DFT results

At the PBE level, Cs2AgScCl6 (space group Fm-3m) shows a cell volume per atom of 30 Å³/atom.
According to LDA, SbVSe4 (space group P-6m2) (↑↓↑↓ spin stacking of (0001) planes) has a cell volume per atom of 22 Å³/atom.
According to PET-OMat-S (machine-learned potential), beta-silicon nitride (-1% equibiaxial strain in (0001)) has a cell volume per atom of 10 Å³/atom. Experimentally, unstrained Si3N4 (P63/m) has a volume of 10.39 Å³/atom (200 K, diffraction).
According to r²SCAN, alpha-sodium hydroxide (+4.5% equibiaxial strain in (001)) has a cell volume per atom of 11 Å³/atom. In the lab, unstrained NaOH (P21/m) shows a volume of 10.98 Å³/atom (diffraction).
At the PET-MAD-S 1.6 (machine-learned potential) level, Ti3W3Sb2 (space group R32) shows a cell volume per atom of 17 Å³/atom.
According to rVV10, B2NP (space group P-6m2) has a cell volume per atom of 13 Å³/atom.
At the MACE-MPA-0 (machine-learned potential) level, ordered GaP0.25As0.75 (space group Pc) shows a cell volume per atom of 23 Å³/atom.
According to Tersoff (force field), Si3C (space group R3m) (uniaxial strain ∥ [0001]: -2%) has a cell volume per atom of 14 Å³/atom.
According to PBE, LiLaSn2O6 (space group P4/mmm) has a cell volume per atom of 14 Å³/atom.
At the Tersoff (force field) level, GeSi5 (space group Imm2) (uniaxial strain ∥ [001]: +1%) shows a cell volume per atom of 21 Å³/atom.
According to LDA, ordered W0.5Mo0.5STe (space group P-6m2) (uniaxial strain ∥ [1-100]: -3%) has a cell volume per atom of 20 Å³/atom.
According to PBEsol, CaPd2Si2 (space group I4/mmm) has a cell volume per atom of 17 Å³/atom.
According to PBEsol, ZnHg2STe2 (space group P3m1) has a cell volume per atom of 29 Å³/atom.
At the PET-OMat-S (machine-learned potential) level, HfSnO4 (space group P2_1/m) (+1% equibiaxial strain in (010)) shows a cell volume per atom of 12 Å³/atom.
According to PBEsol, ordered Sc0.6Al0.4N (space group Immm) has a cell volume per atom of 10 Å³/atom.
At the LDA level, CoAg2Cu (space group R3m) (-3% uniaxial strain along [0001]) shows a cell volume per atom of 13 Å³/atom.
At the SevenNet-l3i5 (machine-learned potential) level, NaTaO3 (sodium tantalum oxide) (space group Amm2) shows a cell volume per atom of 13 Å³/atom. Measurements on NaTaO3 (Pnma) find a volume of 12.54 Å³/atom (diffraction).
At the PBE level, Cu5Pt3 (space group P-6m2) shows a cell volume per atom of 14 Å³/atom.
At the CHGNet 0.3.0 (machine-learned potential) level, L21 FeCo2Ge (at a pressure of 10 GPa) shows a cell volume per atom of 11 Å³/atom.
According to PBEsol, cubic perovskite AlBiO3 has a cell volume per atom of 11 Å³/atom.
At the PBEsol level, 4H-silicon carbide (space group P6_3mc) (uniaxial strain ∥ [0001]: -3%) shows a cell volume per atom of 10 Å³/atom. In the lab, unstrained SiC (R3m) shows a volume of 10.33 Å³/atom (diffraction).
According to vdW-DF-cx, Ag5CdSn2 (space group Pmm2) has a cell volume per atom of 19 Å³/atom.
At the PET-OMat-S (machine-learned potential) level, MnNiAsBr (space group P3m1) shows a cell volume per atom of 20 Å³/atom.
According to r²SCAN, NaBiTi2O6 (NBT) (space group C2/m) (+1% equibiaxial strain in (100)) has a cell volume per atom of 15 Å³/atom.